{"compound": "MnNi", "space_group": "Amm2", "system": "at 15 GPa", "method": "DFT (PBE)", "magnetic moment [μB/atom]": 0.00}
{"compound": "RuZrHf2N4", "space_group": "Pmmm", "method": "DFT (r2SCAN)", "volume per atom [A^3/atom]": 11.3}
{"compound": "tetragonal potassium hexabromostannate", "system": "+2% uniaxial strain along [100]", "method": "HSE06@PBE", "computed minimum direct band gap [eV]": 2.556}
{"compound": "ordered Na0.5Li0.5S", "space_group": "P63/mmc", "method": "PET-OMAD-S (machine-learned potential)", "elastic tensor component C44 [GPa]": 3.51}
{"compound": "ordered Zr0.375Ti0.625Si", "space_group": "Pmm2", "system": "at 4 GPa", "method": "DFT (PBE)", "length of lattice vector a [Å]": 3.693, "b-axis length [Å]": 7.532, "unit cell dimension c [Å]": 8.987, "D_calc [g/cm^3]": 4.900, "mean nearest-neighbor separation [Å]": 2.638, "minimum first-shell distance around Si [Å]": 2.586}
{"compound": "layered hexagonal aluminum nitride", "system": "started as P63/mmc", "method": "hybrid DFT (HSE06)", "computed minimum direct band gap [eV]": 4.749, "experimental value": "AlN (F-43m): smallest direct gap = 5.93 eV (film, spectroscopic ellipsometry)"}
{"compound": "W5N6", "space_group": "P63/mcm", "method": "MACE-MPA-0 (machine-learned potential)", "lowest optical phonon frequency at Γ (imaginary shown as negative) [cm-1]": -57.12}
{"compound": "InBiPBr", "system": "sheet, +1% biaxial strain in its plane", "method": "MS2", "lowest optical phonon frequency at Γ (imaginary shown as negative) [cm-1]": 59.40}
{"compound": "SnGe4SeTe4", "space_group": "Cm", "system": "-2% biaxial strain in the (100) plane", "method": "DFT-LDA", "remark": "doubtful: the gap is so narrow that the bands may be inverted", "directionally averaged hole effective mass (harmonic mean) [m₀]": 0.180}
{"compound": "HgCaBr3", "space_group": "R3c", "method": "DFT (r2SCAN)", "volume per atom [A^3/atom]": 33.1}
{"compound": "LiAsI4", "space_group": "C2/m", "method": "PBE+D3(BJ)", "electron effective mass [m₀]": 0.38}
{"compound": "SbNbO4", "space_group": "Pnna", "method": "DFT (PBE)", "remark": "doubtful: it includes the strain energy of another functional's geometry", "ΔE (vs. Cmmm phase) [meV/atom]": -172.2}
{"compound": "ilmenite sodium bismuthate", "method": "DFT (PBEsol)", "ΔE (vs. R-3c phase) [meV/atom]": -61.43}
{"compound": "Mo3NbS8", "space_group": "P-6m2", "method": "DFT-LDA", "D(E) averaged from about 0.4 eV below to about 0.4 eV above E_F [states/eV per atom]": 0.190}
{"compound": "NbCrCN", "space_group": "P3m1", "system": "+2% biaxial strain in the (11-20) plane", "method": "DFT (PBEsol)", "D(E) averaged from about 0.2 eV below to about 0.2 eV above E_F [states/eV per atom]": 0.201, "strain energy per atom [meV/atom]": 16.14, "average in-plane normal stress (+ tensile, − compressive) [GPa]": 13.56}
{"compound": "beta-silicon nitride", "space_group": "P63/m", "system": "-1% uniaxial strain along [0001]", "method": "DFT (PBE)", "directionally averaged hole effective mass (harmonic mean) [m₀]": 1.066}
{"compound": "rock-salt yttrium antimonide", "space_group": "Fm-3m", "system": "at 1.5 GPa", "method": "MACE-MPA-0 (machine-learned potential)", "volume per atom [A^3/atom]": 29.3, "experimental value": "YSb (Fm-3m) at ambient pressure: volume = 29.28 Å³/atom (diffraction)"}
{"compound": "cesium peroxide (CsO)", "space_group": "Immm", "system": "at 4 GPa", "method": "DFT (PBE)", "remark": "without LO-TO splitting", "highest phonon wavenumber at q = 0 (without LO–TO splitting) [cm-1]": 820, "experimental value": "CsO (Immm) at ambient pressure: highest zone-centre phonon = 742 cm⁻¹ (by Raman scattering)"}
{"compound": "PTaO4", "space_group": "Cmcm", "method": "SevenNet-0 (machine-learned potential)", "Voigt–Reuss–Hill shear modulus [GPa]": 61.52, "Young's modulus (Voigt–Reuss–Hill average) [GPa]": 156.7}
{"compound": "ZnAl2HfO6", "space_group": "P-3m1", "method": "PBE+D3(BJ)", "directionally averaged hole effective mass (harmonic mean) [m₀]": 1.657}
{"compound": "Ga2MnO5", "space_group": "Cmcm", "method": "PBE+U", "length of lattice vector a [Å]": 3.734, "b-axis length [Å]": 9.884, "unit cell dimension c [Å]": 9.709}
{"compound": "ordered Sn0.75Si0.25O2", "space_group": "P2/m", "method": "MACE-MPA-0 (machine-learned potential)", "formation energy per atom [eV atom⁻¹]": -1.97}
{"compound": "RuCr2AuO4", "space_group": "C2/m", "method": "MACE-MPA-0 (machine-learned potential)", "remark": "not the ground state; without LO-TO splitting", "highest phonon wavenumber at q = 0 (without LO–TO splitting) [cm-1]": 617}
{"compound": "AgLiCl2", "space_group": "R-3m", "system": "-1% uniaxial strain along [0001]", "method": "DFT (PBE)", "electron effective mass [m₀]": 0.39}